TaIr6Ni2 in C2/m, #12
functional: r²SCAN
ΔE_f: -0.24 eV per atom

Pd2BiTe in P-6m2, #187, +1.2% uniaxial strain along [1-100]
functional: r²SCAN
volume per atom: 22.3 Å³/atom

UPAs in P4/nmm, #129
functional: PBEsol
magnetic moment: 0.44 μ_B/atom

ordered CaHf0.5Ti0.5O3 in I4/m, #87, at 3 GPa
functional: HSE06
remark: doubtful
CBM effective mass: 0.91 m_e

CuBiO2 in Pma2, #28
functional: PBE0
computed E_gap: 2.73 eV

Cd6SnSiNF in F-43m, #216
functional: PET-MAD-S 1.6 (machine-learned potential)
remark: without LO-TO splitting
highest Γ-point phonon frequency: 374 1/cm

CoPt in P-3m1, #164, on the lattice of CoNi
functional: PBEsol+SOC
DOS within ~0.2 eV of E_F: 0.662 states/eV per atom
maximum site-projected spin moment: 1.629 μ_B
largest magnitude of the atomic orbital moment μ_L: 0.053 μ_B
experiment: unstrained CoPt (CuAuI type, P4/mmm): ordered moment 1.6 μB (for Co, atomically ordered)

Sn2STe in P4/mmm
functional: LDA
volume per atom: 26.8 Å³/atom

Ni5PdGe3 in Amm2, #38
functional: MACE-MPA-0 (machine-learned potential)
remark: doubtful: it relaxed to a cell whose proportions differ from the given one's by over 8%
G_Hill: 41.59 GPa
Hill Young's modulus E_H: 114.2 GPa
Poisson's ratio ν_H in the Hill approximation: 0.373
polycrystalline longitudinal sound velocity: 4.818 km/s
shear sound speed (polycrystalline): 2.164 km/s
Debye temperature derived from elastic moduli: 310.4 K

Ca2AuP in R3m, #160
functional: N12
lowest optical phonon frequency at Γ (imaginary shown as negative): 69.10 1/cm

CSi5 in R32, #155, +0.5% biaxial strain in the (0001) plane
functional: PBEsol0
computed E_gap: 1.45 eV

LaScO3 in P3m1
functional: revTPSS
remark: doubtful: it includes the strain energy of another functional's geometry
ΔE_f: -3.36 eV per atom

Cs3Li3As2 in R-3m
functional: PBEsol
CBM effective mass: 0.19 m_e

P in P4_2/mnm, #136
functional: vdW-DF-C09
volume per atom: 17.2 Å³/atom
experiment: P (Cmce): volume 19.03 Å³/atom (293 K, diffraction)

Hf3CrAl2C2 in P3m1
functional: BEEF-vdW
ΔE_f: -0.52 eV per atom

KAlHfTiO6 in F-43m
functional: LDA
DOS within ~0.2 eV of E_F: 0.379 states/eV per atom